Simulation summary

[PET-OMat-S (machine-learned potential)] Al5PAs2Sb2 (space group Imm2): volume per atom = 25.4 Å³/atom
[vdW-DF3-opt1] ZnIr2Zr (space group P4/mmm, No. 123): volume per atom = 15.4 Å³/atom
[rev-vdW-DF2] TaNbPd2 (space group P4mm): volume per atom = 16.5 Å³/atom
[r²SCAN+D3(BJ)] Au2SiTe3 (space group Cmc2_1, No. 36): volume per atom = 30.1 Å³/atom
[r²SCAN+SOC] CdZnZrSc (space group I4/mmm, No. 139): volume per atom = 20.1 Å³/atom
[SevenNet-0 (machine-learned potential)] AuVTi2 (space group P4/mmm, No. 123): volume per atom = 16.2 Å³/atom
[r2SCAN] Al3Ni5 (space group Im-3m, No. 229): volume per atom = 11.3 Å³/atom
[r2SCAN] AlZn2Ti3 (space group P4/mmm, No. 123): volume per atom = 15.4 Å³/atom
[PBEsol] KRb3Cs2At6 (space group Cm, No. 8): volume per atom = 53.3 Å³/atom
[PBEsol] Ba2SH2 (space group P-3m1, No. 164), at 3 GPa: volume per atom = 23.1 Å³/atom
[r2SCAN] Hf4PdGa (space group I422): volume per atom = 19.5 Å³/atom
[LAK] YRbSTe (space group R3m, No. 160): volume per atom = 32.9 Å³/atom
[rev-vdW-DF2] Cu3Mg2As (space group R-3m, No. 166): volume per atom = 15.1 Å³/atom
[r2SCAN] W3Ge5As (space group C2, No. 5): volume per atom = 15.3 Å³/atom
[r2SCAN] WGe (space group P2_13, No. 198): volume per atom = 15.4 Å³/atom
[SevenNet-0 (machine-learned potential)] Sc3Zn2Sn (space group P4/mmm): volume per atom = 20.1 Å³/atom
[PET-MAD-S 1.6 (machine-learned potential)] Ni6Zr2HfSc3 (space group C2/m, No. 12): volume per atom = 15.9 Å³/atom
[rev-vdW-DF2] Zr3SSe5 (space group P31m): volume per atom = 25.0 Å³/atom
[optB86b-vdW] iodine monobromide (IBr) (space group Cmcm, No. 63) (remark: doubtful: it relaxed to a cell whose proportions differ from the given one's by over 8%): volume per atom = 36.1 Å³/atom
[r2SCAN] kesterite SnCu2BeSe4: volume per atom = 21.5 Å³/atom
[r²SCAN+SOC] Al2CuHf (space group C2/m, No. 12): volume per atom = 15.8 Å³/atom
[vdW-DF3-opt2] wurtzite boron phosphide, +0.8% uniaxial strain along [11-20]: volume per atom = 11.8 Å³/atom; vs measured: unstrained BP (F-43m): volume 11.77 Å³/atom (diffraction)
[LDA] Zr2ScAl (space group Pmm2, No. 25): volume per atom = 20.0 Å³/atom
[PET-OMAD-S (machine-learned potential)] Sn2Sc6SiTe3 (space group C2/m, No. 12), at 0.5 GPa: volume per atom = 23.6 Å³/atom
[PBEsol] AuNi2MgN (space group P4/mmm, No. 123): volume per atom = 11.9 Å³/atom
[LDA] Nb3HfS6 (space group R-3, No. 148): volume per atom = 20.0 Å³/atom
[PBEsol] AlIn2ScN4 (space group R3m, No. 160), -1% biaxial strain in the (0001) plane: volume per atom = 11.0 Å³/atom
[PET-OMAD-S (machine-learned potential)] SnV (space group P6/mmm, No. 191): volume per atom = 19.1 Å³/atom
[rVV10] CoC2N2S2 (space group P-1, No. 2): volume per atom = 15.4 Å³/atom; vs measured: CoC2N2S2 (C2/m): volume 16.55 Å³/atom (2 K, diffraction)
[BEEF-vdW] ScTa3 (space group P63/mmc): volume per atom = 19.8 Å³/atom
[r2SCAN] FeNb5 (space group P4/mmm, No. 123), +0.8% biaxial strain in the (001) plane: volume per atom = 17.1 Å³/atom
[MACE-MPA-0 (machine-learned potential)] ReCrNb10 (space group I4/mmm, No. 139): volume per atom = 17.4 Å³/atom